## ZnCd₃S₂Se₂ (space group #6), -0.75% [010] uniaxial strain
HSE06@PBE results
theoretical smallest direct gap: 1.420 eV

## SnSi₄C₅ (space group #160), +3% biaxial (0001) strain at constant perpendicular cell length
GFN1-xTB (tight binding) results
theoretical smallest direct gap: 2.702 eV

## ZnCdMgSe₃ (space group #156), in the unit cell of MgCdZnS₃
HSE06@PBE results
theoretical smallest direct gap: 2.459 eV

## TiMg₂GeO₆ (space group #146), +1.6% [0001] uniaxial strain
DFT-PBEsol results
theoretical smallest direct gap: 3.275 eV

## SnHfS₄, 2D form
optB88-vdW results
theoretical smallest direct gap: 0.869 eV

## NbTaLi₂O₆ (space group #5), biaxially strained by +0.5% in the (100) plane
DFT-PBEsol results
theoretical smallest direct gap: 3.862 eV

## wurtzite GaN (space group P63mc)
HSEsol results
theoretical smallest direct gap: 3.196 eV
experiment: band gap 3.36 eV (bulk)

## WZrLi₂O₆ (space group #146)
GW (G0W0 from PBEsol) results
theoretical smallest direct gap: 4.692 eV

## Mo₂AlAgO₈ (space group #3), biaxially strained by -3% in the (001) plane
HSE06@PBE results
theoretical smallest direct gap: 2.451 eV

## YAlN2 (space group P4/mmm), on the lattice of ScAlN2
HSEsol results
remark: doubtful: the step to a band edge, which was taken from another method's bands, may not hold here
theoretical smallest direct gap: 1.337 eV

## AlZnLiF₆ (space group #149)
r2SCAN+D3(BJ) results
theoretical smallest direct gap: 7.162 eV

## Au₂BaO₄ (space group #88)
DFT-PBE results
theoretical smallest direct gap: 1.578 eV

## β-bismuth monoiodide (space group #12)
r2SCAN0 results
theoretical smallest direct gap: 1.971 eV
experiment: band gap 0.12 eV (at 316 K, by angle-resolved photoemission, on a single crystal)

## AlGaY₂N₄ (space group #156)
PBE0@PBE results
theoretical smallest direct gap: 3.642 eV

## ZnCdTe₂ (space group #156), biaxially strained by +2% in the (0001) plane
HSE06@PBE results
theoretical smallest direct gap: 1.418 eV

## indium disilicate (space group #12)
GW (G0W0 from PBE) results
theoretical smallest direct gap: 4.671 eV

## GaSc₃N₄ (space group #12)
DFT-PBE results
theoretical smallest direct gap: 1.313 eV

## ZrHf₂S₂Se₄, 2D form, under an in-plane biaxial strain of +1%
HSE06@PBE results
theoretical smallest direct gap: 1.778 eV

## In3Ga2AlP6 (space group P3m1)
HSE06@PBE results
theoretical smallest direct gap: 1.565 eV

## TaInCa₂O₆ (space group #87)
HSE06@PBE results
theoretical smallest direct gap: 5.864 eV

## h-BN (space group P63/mmc)
PBE0 results
theoretical smallest direct gap: 5.601 eV
experiment: BN (hexagonal (layered), P63/mmc): smallest direct gap 6.42 eV (film, 300 K, photocurrent excitation spectroscopy)

## YSc₂N₃ (space group #139), in the unit cell of Sc₂InN₃
DFT-r2SCAN results
theoretical smallest direct gap: 0.514 eV

## TaZnLaSrO₆ (space group #216)
HSE06@PBE results
theoretical smallest direct gap: 5.556 eV

## BaPbTi2O6 (space group Amm2), +1.5% biaxial strain in the (001) plane
HSE03 results
theoretical smallest direct gap: 3.501 eV